When Zr2VRu3Si3 (Amm2) (-4.5% strain along [100], no Poisson relaxation) is calculated with PET-OMat-S (machine-learned potential), the energy difference ΔE with respect to the unstrained lattice is 26.39 meV per atom and the uniaxial stress (+ tensile, − compressive) is -12.23 GPa. When SiO2 (P1) is calculated with PBEsol (remark: doubtful), the directionally averaged hole effective mass (harmonic mean) is 4.682 m_e. When NbWSe4 (P-6m2) is calculated with rVV10, the calculated density is 7.413 g/cm³, the average distance from each atom to its closest neighbor is 2.605 angstrom, the unit-cell parameter a is 3.427 angstrom, the c lattice constant is 13.05 angstrom and the average Se-site bond length (3 nearest neighbors) is 2.605 angstrom. When SnGe3Si2N8 (Pm) is calculated with PBE, the volume per atom is 12.6 Å³/atom. When Mn19Fe4C6 (Imm2) is calculated with PBE, the unit-cell parameter a is 7.359 angstrom, the cell length b is 10.39 angstrom and the c lattice constant is 7.352 angstrom. We ran RPBE on Cd2ZnTe3 (Cm) and found that its calculated Eg (direct) is 0.735 eV. We ran r2SCAN on Pb4TiRuTa2O12 (I4/mmm) and found that its volume per atom is 12.9 Å³/atom. When CsCuI3 (P63/mmc) is calculated with MACE-MPA-0 (machine-learned potential) (remark: without LO-TO splitting), the top zone-centre optical mode is 105 cm^-1. We ran PBEsol on Ca2SrTi3O9 (Amm2) and found that its unit-cell parameter a is 3.851 angstrom, its cell length b is 16.39 angstrom, its c lattice constant is 5.494 angstrom, its calculated density is 4.360 g/cm³, its average distance from each atom to its closest neighbor is 2.000 angstrom and its distance from calcium to the closest atom in its first coordination shell is 2.431 angstrom. We ran MACE-MPA-0 (machine-learned potential) on Y2ScGaO6 (R3) and found that its modulus of rigidity (Hill average) is 62.23 GPa, its VRH Young's modulus is 164.7 GPa, its elastic tensor component C11 is 267.9 GPa, its elastic tensor component C12 is 136.0 GPa, its elastic tensor component C13 is 102.3 GPa and its elastic tensor component C33 is 204.8 GPa. When a two-dimensional (2D) nanosheet of Sc2Pb2S5 is calculated with PBEsol, the CBM depth below vacuum is 5.66 eV. When WMoTe4 (Pmn21) (+1% biaxial strain in the (001) plane) is calculated with PBE+D3(BJ) (remark: doubtful: the cells may differ in a second way, such as a distortion that only some of them made, so their differences needn't come from the stated change), the volume per atom is 24.7 Å³/atom. We ran PBE+D4 on Ga3Al2As5 (R3m) and found that its electron band mass is 0.06 m_e. We ran r2SCAN on CePdSn (F-43m) (remark: without LO-TO splitting) and found that its top zone-centre optical mode is 142 cm^-1. We ran PBE+D3(BJ) on hafnium tetrachloride (P2/c) ((001)-plane biaxial strain: +1.5%, cell clamped out of plane) and found that its energy difference ΔE with respect to the unstrained lattice is 0.303 meV per atom and its ⟨σ∥⟩ (tension positive) is 0.308 GPa. We ran SevenNet-l3i5 (machine-learned potential) on FeCo2Ni (P4/mmm) and found that its modulus of rigidity (Hill average) is 121.0 GPa, its VRH Young's modulus is 333.8 GPa, its elastic tensor component C11 is 667.9 GPa, its elastic tensor component C12 is 278.1 GPa, its elastic tensor component C13 is 405.6 GPa and its elastic tensor component C33 is 665.5 GPa. When a two-dimensional (2D) nanosheet of TaSnS3Se (in-plane strain: +2%, biaxial) is calculated with LDA, the calculated energy gap is 0.00 eV. When GeSi2 (P3m1) ((11-20)-plane biaxial strain: -1.6%) is calculated with Tersoff (force field), the frequency of the lowest Γ-point optical mode (negative values denote imaginary frequencies) is 103.7 cm^-1. When CaSrRu2O6 (Imm2) is calculated with PW91 (remark: doubtful: it includes the strain energy of another functional's geometry), the E_f is -2.02 eV/atom. We ran rigid-ion Morse (force field) on ZrO2 (P42/nmc) (-1% biaxial strain in the (001) plane) (remark: doubtful) and found that its energy difference ΔE with respect to the unstrained lattice is 5.291 meV per atom and its ⟨σ∥⟩ (tension positive) is -7.822 GPa. Experimentally, LiF (Fm-3m) has a band gap of 14.2 eV. When lithium fluoride (I4/mmm) is calculated with HSE06@PBE, the calculated Eg (direct) is 9.261 eV. We ran PBE+D3(BJ) on cubic lithium bismuthide ((001)-plane biaxial strain: +2.4%, cell clamped out of plane) (remark: without LO-TO splitting) and found that its top zone-centre optical mode is 328 cm^-1. When WMo2 (Fmmm) is calculated with PBE, the Hill-averaged Poisson ratio is 0.299, the longitudinal sound velocity vl (polycrystalline) is 5.833 km/s, the transverse elastic wave velocity in the polycrystal is 3.123 km/s and the θD^el is 412.6 K. We ran PET-OMat-S (machine-learned potential) on CuAlSiSe4 (I-4) ((001)-plane biaxial strain: +3%, cell clamped out of plane) and found that its frequency of the lowest Γ-point optical mode (negative values denote imaginary frequencies) is 67.78 cm^-1.